According to r2SCAN meta-GGA, half-Heusler SnCuMg has a density of 5.82 g/cm³, an energy above competing phases of -33 meV/atom, a cohesive energy of 3.14 eV/atom and a states at Fermi level of 0.33 per eV per atom.
According to r2SCAN meta-GGA, Er₂CuGe₄O₁₂ (P1̄, no. 2) has a density of 5.91 g/cm³ and an energy above competing phases of 37 meV/atom.
At the r²SCAN+rVV10 level, lithium scandium oxide (LiSc$_{2}$O$_{3}$) (Cmmm, no. 65) shows a density of 3.97 g/cm³, an energy above competing phases of 17 meV/atom, a cohesive energy of 6.37 eV/atom and a states at Fermi level of 0.21 per eV per atom.
At the r2SCAN meta-GGA level, La$_{4}$O$_{4}$Se$_{3}$ (Amm2, no. 38) shows a density of 6.11 g/cm³, an energy above competing phases of -37 meV/atom and a cohesive energy of 6.28 eV/atom. Measurements on it find a density of 6.19 g/cm³ (single crystal, directly measured density).
According to r2SCAN meta-GGA, intermetallic HfPd$_{6}$Pb (P4/mmm, no. 123) has a density of 13.01 g/cm³, an energy above competing phases of -3 meV/atom, a cohesive energy of 4.83 eV/atom and a states at Fermi level of 0.17 per eV per atom.
At the r²SCAN+rVV10 level, Bi$_{3}$SbSe$_{6}$ (Cm, no. 8) shows a density of 7.09 g/cm³, an energy above competing phases of 5 meV/atom and a cohesive energy of 3.06 eV/atom.
According to r2SCAN meta-GGA, zinc-blende aluminum arsenide has a density of 3.70 g/cm³, an energy above competing phases of -626 meV/atom and a cohesive energy of 3.86 eV/atom. When AlAs (F-43m) is measured, the density is 3.76 g/cm³ (zincblende, calculated from lattice parameter) and the cohesive energy is 3.82 eV per atom (with the zero-point energy taken out).
At the r2SCAN meta-GGA level, Nb$_{3}$Ta$_{2}$C$_{4}$P (R$\bar{3}$m, no. 166) (non-spin-polarized) shows a density of 9.78 g/cm³, a cohesive energy of 7.53 eV/atom and a states at Fermi level of 0.418 per eV per atom.
According to r2SCAN meta-GGA, ordered inverse spinel magnesium indium oxide (P4$_{1}$22, no. 91) has a density of 6.05 g/cm³, an energy above competing phases of 27 meV/atom and a cohesive energy of 4.69 eV/atom.
At the r²SCAN+rVV10 level, KTe2F9 (P-1) shows a density of 4.21 g/cm³, an energy above competing phases of -7 meV/atom and a cohesive energy of 3.63 eV/atom.
At the r2SCAN meta-GGA level, Hf3FeCo8 (R-3m) shows a density of 11.17 g/cm³, an energy above competing phases of 65 meV/atom, a cohesive energy of 5.33 eV/atom and a states at Fermi level of 0.90 per eV per atom.
At the r²SCAN+rVV10 level, Ba6Zn2Ga (I4/mmm) shows a density of 4.44 g/cm³, an energy above competing phases of 5 meV/atom, a cohesive energy of 2.40 eV/atom and a states at Fermi level of 0.81 per eV per atom.
According to r2SCAN meta-GGA, titanium molybdenum nitride (TiMoN$_{2}$) (P6$_{3}$/mmc, no. 194) has a density of 7.33 g/cm³, a cohesive energy of 6.01 eV/atom and a states at Fermi level of 0.689 per eV per atom.
At the r2SCAN meta-GGA level, iridium germanide (IrGe$_{4}$) (P3$_{1}$21, no. 152) shows a density of 9.16 g/cm³, an energy above competing phases of 38 meV/atom, a cohesive energy of 4.65 eV/atom and a states at Fermi level of 0.23 per eV per atom.
According to r2SCAN meta-GGA, hafnium osmium germanide (Hf$_{4}$Os$_{7}$Ge$_{6}$) (Im$\bar{3}$m, no. 229) has a density of 15.33 g/cm³, an energy above competing phases of -7 meV/atom and a cohesive energy of 6.69 eV/atom.
At the r2SCAN meta-GGA level, ScTl3 (Pm-3m) shows a density of 10.97 g/cm³, an energy above competing phases of 57 meV/atom, a cohesive energy of 2.68 eV/atom and a states at Fermi level of 0.53 per eV per atom.
According to r²SCAN+rVV10, TbBr (R-3m) has a density of 6.56 g/cm³ and an energy above competing phases of 13 meV/atom.
According to r2SCAN meta-GGA, In$_{28}$Ga$_{3}$O$_{48}$B (P1, no. 1) (non-spin-polarized) has a density of 6.85 g/cm³ and a cohesive energy of 4.57 eV/atom.
At the DFT (PBEsol) level, dichromium carbide (Pnnm, no. 58) shows a density of 6.76 g/cm³, an energy above competing phases of 22 meV/atom and a states at Fermi level of 0.87 per eV per atom.
According to r2SCAN meta-GGA, hafnium titanium nitride (HfTi$_{2}$N$_{3}$) (P$\bar{3}$m1, no. 164) has a density of 8.55 g/cm³, an energy above competing phases of 37 meV/atom, a cohesive energy of 6.91 eV/atom and a states at Fermi level of 0.36 per eV per atom.
At the r2SCAN meta-GGA level, intermetallic V$_{6}$MnGa (R$\bar{3}$m, no. 166) shows a density of 6.87 g/cm³, an energy above competing phases of 65 meV/atom, a cohesive energy of 4.40 eV/atom and a states at Fermi level of 0.82 per eV per atom.
At the r2SCAN meta-GGA level, yttrium bismuth vanadium oxide (YBiV$_{2}$O$_{8}$) (I$\bar{4}$m2, no. 119) shows a density of 5.28 g/cm³, an energy above competing phases of 5 meV/atom and a cohesive energy of 5.89 eV/atom.
At the r2SCAN meta-GGA level, wolframite-type ScTaO4 (P2/c) shows a density of 6.89 g/cm³, an energy above competing phases of -71 meV/atom and a cohesive energy of 7.37 eV/atom.
According to r2SCAN meta-GGA, Zr3SiC (Cmcm) has a density of 6.04 g/cm³, an energy above competing phases of 29 meV/atom, a cohesive energy of 6.75 eV/atom and a states at Fermi level of 0.52 per eV per atom.
At the r2SCAN meta-GGA level, Ga$_{4}$GeSb$_{2}$Se (I$\bar{4}$, no. 82) shows a density of 5.33 g/cm³, an energy above competing phases of 18 meV/atom and a cohesive energy of 3.13 eV/atom.
At the r2SCAN meta-GGA level, strontium tin nitride (Sr$_{9}$Sn$_{3}$N$_{2}$) (P$\bar{3}$m1, no. 164) shows a density of 4.45 g/cm³, an energy above competing phases of -21 meV/atom, a cohesive energy of 3.33 eV/atom and a states at Fermi level of 0.49 per eV per atom.
At the HSE06 hybrid DFT level, V$_{16}$HfNi$_{4}$Cu$_{3}$O$_{48}$ (C2, no. 5) shows a density of 3.72 g/cm³ and an energy above competing phases of 29 meV/atom.
At the r²SCAN+rVV10 level, Ca2GdRuO6 (C2/m) shows a density of 5.54 g/cm³, an energy above competing phases of 54 meV/atom and a cohesive energy of 5.94 eV/atom.
At the r²SCAN+rVV10 level, intermetallic Ba$_{2}$Zn$_{3}$Ga$_{5}$ (P$\bar{4}$m2, no. 115) shows a density of 6.30 g/cm³, an energy above competing phases of 12 meV/atom, a cohesive energy of 2.90 eV/atom and a states at Fermi level of 0.34 per eV per atom.
According to vdW-DF-cx, ilmenite-type TlSbO$_{3}$ (R$\bar{3}$, no. 148) has a density of 7.03 g/cm³ and an energy above competing phases of -81 meV/atom.
At the r²SCAN+rVV10 level, SrIn (Fdd2) shows a density of 4.98 g/cm³, an energy above competing phases of -27 meV/atom, a cohesive energy of 2.86 eV/atom and a states at Fermi level of 0.16 per eV per atom.
At the r²SCAN+rVV10 level, Cd$_{2}$TeS (Cm, no. 8) shows a density of 5.42 g/cm³, an energy above competing phases of 27 meV/atom and a cohesive energy of 2.67 eV/atom.